With r2SCAN meta-GGA, we obtain for Al4GaN4As (I-4m2) (+1.5% uniaxial strain along [001]) a refractive index at 193 nm of 2.596 and an extinction coefficient at 193 nm of 1.796.
With PBEsol+SOC, we obtain for CaFe2Si2 (I4/mmm, No. 139) (uniaxially strained by -3% along [001]) a calculated band gap of 0.00 eV.
Calculations on Mn6CAs2 (P-31m) (at 10 GPa) with GGA-PBEsol yield a net magnetic moment of 0.09 μB/atom.
Calculations on In2Sc3N5 (R3m, No. 160) with MACE-MPA-0 (machine-learned potential) yield a lowest optical phonon at the zone centre (negative if imaginary) of 55.68 cm⁻¹.
With BLYP, we obtain for PbGe3O8 (C2/m) (-0.8% uniaxial strain along [010]) (remark: doubtful: the gap is so narrow that the bands may be inverted) a hole mass (harmonic mean over directions) of 1.819 m_e.
With OFR2, we obtain for Ca2Ti2O5 (P4/mmm, No. 123) (remark: doubtful: it includes the strain energy of another functional's geometry) a formation energy of -3.01 eV/atom.
With GGA-PBEsol, we obtain for MnFe8Pt2Ni (Pmm2, No. 25) (remark: doubtful) a lattice constant a of 3.574 Å, a lattice constant b of 3.633 Å, a lattice constant c of 10.78 Å, a density of 11.28 g/cm³ and a mean distance to the nearest neighbour of 2.490 Å.
With rev-vdW-DF2, we obtain for C2HgN2Te2 (Cmce, No. 64) a density of states within about 0.4 eV of the Fermi level of 0.353 states/eV per atom.
With TPSS, we obtain for AgCu2GaS4 (Pmn21) (-1% uniaxial strain along [001]) a density of states within about 0.4 eV of the Fermi level of 0.675 states/eV per atom.
Calculations on AgIn2AsSe2 (I-4m2, No. 119) with MS2 yield a volume of 28.0 Å³/atom.
Calculations on manganese(III) fluoride (MnF3) (Pm-3m, No. 221) with GGA-PBEsol yield a volume of 13.9 Å³/atom. Experimentally, MnF3 (C2/c) has a volume of 12.55 Å³/atom (diffraction).
Calculations on W2VSnS8 (Imm2, No. 44) with rev-vdW-DF2 yield a volume of 18.9 Å³/atom.
With GGA-PBEsol, we obtain for Ag4IrCu3 (C2/m, No. 12) a formation energy of 0.23 eV/atom.
With r2SCAN meta-GGA, we obtain for Mg4Ta2Ni3Pd3 (P4/mmm, No. 123) a density of states within about 0.4 eV of the Fermi level of 0.513 states/eV per atom.
Calculations on Cd3MnS3Se (Amm2, No. 38) ((001) biaxial strain, ε = -1%) with GGA-PBEsol yield a largest spin moment on one atom of 4.250 μB, a magnetocrystalline anisotropy (positive for an easy axis) of -0.001 meV/atom, a magnetocrystalline anisotropy per volume (positive for an easy axis) of -0.009 MJ/m³, an orbital moment of the most magnetic element of 0.003 μB, an energy relative to the unstrained cell of 0.754 meV/atom and a mean in-plane stress, positive in tension of -0.479 GPa.
With EAM (force field), we obtain for Fe2PdNi6 (C2/m, No. 12) a bulk modulus of 155 GPa.
With HSE06 hybrid DFT, we obtain for InB2N3 (P63/m, No. 176) a calculated smallest direct gap of 3.156 eV and a hole mass (harmonic mean over directions) of 1.554 m_e.
With GGA-PBEsol, we obtain for Co4CuAl5 (R-3m, No. 166) a volume of 11.6 Å³/atom.
Calculations on GaBiSe2 (P-1, No. 2) (with the lattice vectors of GaBiS2) with r2SCAN meta-GGA yield a density of states within about 0.4 eV of the Fermi level of 0.123 states/eV per atom.
With r2SCAN meta-GGA, we obtain for Cu8AgAu (P2/m, No. 10) a volume of 12.9 Å³/atom.
With optB86b-vdW, we obtain for V6CrMn (Cmmm, No. 65) (at a pressure of 5 GPa) a density of states within about 0.2 eV of the Fermi level of 1.205 states/eV per atom.
Calculations on MgBePb2P4 (I-4, No. 82) with MS0 yield a hole mass (harmonic mean over directions) of 0.201 m_e.
Calculations on CaV2Se4 (Pnma) with GGA-PBEsol yield a spin polarisation near the Fermi level of 96.76 %.
Calculations on Ga2NSb (P3m1, No. 156) (at a pressure of 10 GPa) with PET-OMat-S (machine-learned potential) yield a volume of 16.9 Å³/atom.
Calculations on C3BrN (P21/m, No. 11) with PBEsol+D3 (remark: doubtful) yield a hole mass (harmonic mean over directions) of 1.142 m_e.
Calculations on Ta6WMo5 (Immm, No. 71) with r2SCAN meta-GGA yield a lattice constant a of 4.548 Å, a lattice constant b of 6.433 Å, a lattice constant c of 13.67 Å, a density of 14.53 g/cm³ and a mean distance to the nearest neighbour of 2.784 Å.
With r2SCAN meta-GGA, we obtain for Mg3In2Pb3 (Immm) a volume of 25.7 Å³/atom.
With WC, we obtain for L10 CoPt (P4/mmm) (-2.25% biaxial strain in the (001) plane, other dimensions held) a net magnetic moment of 1.05 μB/atom. In experiments on unstrained CoPt (P4/mmm), the net moment is 1.2 μB/atom.
With r2SCAN meta-GGA, we obtain for Ti2Nb3Ru5 (P4/mmm, No. 123) a volume of 15.2 Å³/atom.
With PET-OMAD-S (machine-learned potential), we obtain for In4Al3N7 (R3m, No. 160) an elastic constant C44 of 110.9 GPa, a Poisson's ratio (Hill average) of 0.241, a longitudinal speed of sound in a polycrystal of 7.110 km/s, a transverse speed of sound in a polycrystal of 4.155 km/s and an elastic Debye temperature of 622.4 K.
Calculations on Ba2LaTaO6 (P21/c, No. 14) with GGA-PBEsol yield a mean electron effective mass of 0.73 m_e.
With SCAN, we obtain for NiPtCuAl5 (P4mm) (remark: doubtful: it includes the strain energy of another functional's geometry) a formation energy of -0.57 eV/atom.